C15 CsBi2: calculated and measured properties

### Debye temperature
| source | value | notes |
|---|---|---|
| SCAN | 124 K | calculated |
| AM05 | 120 K | calculated |
| r²SCAN | 116 K | calculated |
| GGA-PBE | 112 K | calculated |
| optB88-vdW | 117 K | calculated |
| r²SCANh | 113 K | calculated |
| HSE | 116 K | calculated |
| BLYP | 95.2 K | calculated |
| GGA-PBEsol | 120 K | calculated |
| rev-vdW-DF2 | 119 K | calculated |
| RPBE | 107 K | calculated |
| revPBE | 108 K | calculated |
| DFT-LDA | 121 K | calculated |
| r²SCAN+D4 | 119 K | calculated |
| measured | 123 K | single crystal, calorimetric, low-temperature specific heat |

### Lattice constant a
| source | value | notes |
|---|---|---|
| optB88-vdW | 9.76 Å | calculated |
| PBE+D3 | 9.678 Å | calculated |
| r²SCAN+rVV10 | 9.688 Å | calculated |
| GGA-PBE | 9.822 Å | calculated |
| revTPSS | 9.664 Å | calculated |
| r²SCAN | 9.786 Å | calculated |
| MS2 | 9.636 Å | calculated |
| HSE | 9.758 Å | calculated |
| DFT-LDA | 9.511 Å | calculated |
| PBE0 | 9.768 Å | calculated |
| rev-vdW-DF2 | 9.709 Å | calculated |
| GGA-PBEsol | 9.626 Å | calculated |
| BEEF-vdW | 9.951 Å | calculated |
| vdW-DF-cx | 9.621 Å | calculated |
| measured | 9.746 Å | C15 |
| measured | 9.76 Å | C15 Cu2Mg type |

### Band gap
| source | value | notes |
|---|---|---|
| MS2 | 0.00 eV | calculated |
| r²SCAN | 0.00 eV | calculated |
| GGA-PBE | 0.00 eV | calculated |
| r²SCAN+rVV10 | 0.00 eV | calculated |
| WC | 0.00 eV | calculated |
| DFT-LDA | 0.00 eV | calculated |
| GGA-PBEsol | 0.00 eV | calculated |
| rSCAN | 0.00 eV | calculated |
| AM05+SOC | 0.00 eV | calculated |
| revPBE+D3(BJ) | 0.00 eV | calculated |
| measured | 0 eV | a metal, no gap |